1. SnSe in Fm3̄m, using the GeSe cell parameters: PBEsol Voigt–Reuss–Hill shear modulus 40.19 GPa, VRH Young's modulus 108.7 GPa, elastic tensor component C11 311.3 GPa, elastic tensor component C12 28.62 GPa, elastic tensor component C44 10.91 GPa, polycrystalline Poisson's ratio ν (Hill average) 0.352; vs experiment: unstrained SnSe (Pnma): shear modulus = 9.7 GPa (ultrasonic pulse echo), Poisson's ratio = 0.37 (ultrasonic pulse echo); unstrained SnSe (α, Pnma): Young's modulus = 39 GPa
2. In2AlBi3 in P3m1: PET-MAD-S 1.6 (machine-learned potential) Voigt–Reuss–Hill shear modulus 20.05 GPa, VRH Young's modulus 51.22 GPa, elastic tensor component C11 69.39 GPa, elastic tensor component C12 25.24 GPa, elastic tensor component C13 20.48 GPa, elastic tensor component C33 73.60 GPa
3. NiCoRuGe₆ in P3m1: SevenNet-l3i5 (machine-learned potential) Voigt–Reuss–Hill shear modulus 8.82 GPa, VRH Young's modulus 25.84 GPa, elastic tensor component C11 130.4 GPa, elastic tensor component C12 112.9 GPa, elastic tensor component C13 110.8 GPa, elastic tensor component C33 150.2 GPa
4. sphalerite-type CdTe: LDA Voigt–Reuss–Hill shear modulus 15.32 GPa, VRH Young's modulus 41.39 GPa, elastic tensor component C11 58.46 GPa, elastic tensor component C12 40.05 GPa, elastic tensor component C44 21.56 GPa; vs experiment: shear modulus = 14 GPa (polycrystal, 298 K), Young's modulus = 36.52 GPa (cubic), C11 = 53.3 GPa (cubic, single crystal, 300 K, ultrasonic or resonance frequency), C12 = 37.4 GPa (zinc blende, 298 K), C44 = 19.6 GPa (zinc blende)
5. AlNaSSe in R3m: PET-MAD-S 1.6 (machine-learned potential) Voigt–Reuss–Hill shear modulus 10.65 GPa, VRH Young's modulus 28.66 GPa, elastic tensor component C11 59.21 GPa, elastic tensor component C12 25.69 GPa, elastic tensor component C13 14.56 GPa, elastic tensor component C33 53.16 GPa
6. Cr in Im-3m: PET-OMat-S (machine-learned potential) Voigt–Reuss–Hill shear modulus 117.9 GPa, VRH Young's modulus 296.6 GPa, elastic tensor component C11 418.6 GPa, elastic tensor component C12 96.42 GPa, elastic tensor component C44 95.51 GPa, polycrystalline Poisson's ratio ν (Hill average) 0.258; vs experiment: shear modulus = 115 GPa (293 K, isotropic aggregate), Young's modulus = 279 GPa (bcc), C11 = 350 GPa (single crystal, 300 K), C12 = 67.8 GPa (bcc, single crystal, 298 K), C44 = 99 GPa (bcc, 298 K), Poisson's ratio = 0.21 (polycrystal, 295 K)
7. ordered Cd₀.₆₂₅Hg₀.₃₇₅S₀.₈₇₅Se₀.₁₂₅ in R3m: PET-OMat-S (machine-learned potential) Voigt–Reuss–Hill shear modulus 16.95 GPa, VRH Young's modulus 45.70 GPa, elastic tensor component C11 78.25 GPa, elastic tensor component C12 38.41 GPa, elastic tensor component C13 33.80 GPa, elastic tensor component C33 83.37 GPa
8. In4AlP4As in Cm: SevenNet-0 (machine-learned potential) Voigt–Reuss–Hill shear modulus 27.60 GPa, VRH Young's modulus 71.58 GPa